Simulation summary

monoclinic Ga4PAs3 (Cm) | PW91 | formation energy: -0.4 eV per atom
AuAgZn2 (Fm-3m) | revPBE (remark: without LO-TO splitting) | highest zone-center phonon frequency: 183 cm⁻¹
beta-Si3N4 (P63/m), started as P63/m | HSE | calculated smallest direct gap: 6.004 eV [measured: Si3N4 (cubic spinel, Fd-3m): band gap = 4.8 eV (powder, soft X-ray absorption and emission spectroscopy)]
orthorhombic Ge2BiSb3Te8 (C222) | GGA-PBE | volume: 33 Å³ per atom
hexagonal WTaTe4 (P-6m2) | r²SCAN | density of states within about 0.2 eV of the Fermi level: 0.479 states/eV per atom
orthorhombic Pt4GeSi3 (Pmc2_1) | GGA-PBE (remark: doubtful: it includes the strain energy of another functional's geometry) | formation energy: -0.6 eV per atom
rhombohedral CdZnSSe (R3m) | DFT-LDA (remark: doubtful: it includes the strain energy of another functional's geometry) | formation energy: -0.6 eV per atom
orthorhombic PdAuBi8 (C222), (100) biaxial strain, ε = -3% | GGA-PBEsol | volume: 28 Å³ per atom
trigonal MoVC2 (P-3m1) | GGA-PBE | density of states within about 0.2 eV of the Fermi level: 0.758 states/eV per atom | mean Fermi velocity: 2.974 10⁵ m/s
tetragonal AgInSi (I4mm) | PW91 | volume: 20 Å³ per atom
rhombohedral RuAu4 (R-3m), (0001) biaxial strain, ε = +0.75% | GGA-PBE | net magnetic moment: 0.2 μB per atom
W (Im-3m) | SevenNet-0 (machine-learned potential) | shear modulus (Hill average): 31.35 GPa | Young's modulus (Hill average): 90.88 GPa | elastic constant C11: 366.9 GPa | elastic constant C12: 267.1 GPa | elastic constant C44: 22.75 GPa | Poisson's ratio (Hill average): 0.450 [measured: shear modulus = 160.6 GPa (293 K), Young's modulus = 410 GPa (wire), C11 = 523.5 GPa (295 K, ultrasonic interferometry), C12 = 198 GPa (bcc), C44 = 151 GPa (bcc, single crystal, 298 K), Poisson's ratio = 0.28 (polycrystal, 295 K)]
monoclinic TaNbO5 (C2/m), uniaxially strained by -2.4% along [010] | r²SCAN | hole mass (harmonic mean over directions): 1.808 m_e | energy relative to the unstrained cell: 12.75 meV/atom | uniaxial stress, positive in tension: -10.17 GPa
cubic Bi3InN4 (Pm-3m) | PET-MAD-S 1.6 (machine-learned potential) | bulk modulus: 147 GPa
Mg2Zn3S5 (R3m), -3% biaxial strain in the (0001) plane | GGA-PBEsol | volume: 20 Å³ per atom
orthorhombic FeSb (Cmcm), +1% biaxial strain in (001), no Poisson relaxation | rSCAN | calculated band gap: 0.0 eV
NaPVO4 (C2/c) | PBE+U | largest spin moment on one atom: 2.690 μB
monoclinic PdPtCo2O4 (C2/m), uniaxially strained by +3% along [001] | GGA-PBE | lattice constant a: 11.97 Å | lattice constant b: 2.834 Å | lattice constant c: 5.093 Å | density: 9.381 g/cm³ | mean distance to the nearest neighbour: 1.937 Å | shortest distance from Pt to its first shell of neighbours: 2.001 Å
orthorhombic MgZn3O4 (Amm2) | PW91 | calculated smallest direct gap: 1.303 eV [measured: MgZn3O4 (alloy, P63mc): band gap = 3.83 eV (film, optical absorption)]
K2Co3PdO6 (C2/m) | PBE+U | volume: 17 Å³ per atom
orthorhombic RuPd2Co3Si3 (Amm2), shear strain of +0.75% between the [001] and [100] directions | r²SCAN | density of states within about 0.2 eV of the Fermi level: 0.469 states/eV per atom | spin polarisation near the Fermi level: -18.59 % | largest spin moment on one atom: 1.410 μB
tetragonal MoGeSi (I4mm), (110) biaxial strain, ε = +2.4% | GGA-PBEsol | volume: 15 Å³ per atom
WN (P63mc) | PET-MAD-S 1.6 (machine-learned potential) | shear modulus (Hill average): 81.74 GPa | Young's modulus (Hill average): 222.1 GPa | elastic constant C11: 342.1 GPa | elastic constant C12: 130.1 GPa | elastic constant C13: 261.0 GPa | elastic constant C33: 609.8 GPa [measured: WN (phase not stated): Young's modulus = 390 GPa (single crystal)]
layered Li2MnO3 (C2/m), -0.75% uniaxial strain along [100] | GGA-PBEsol (remark: not the ground state) | volume: 8 Å³ per atom [measured: unstrained Li2MnO3 (C2/m): volume = 8.24 Å³/atom (diffraction)]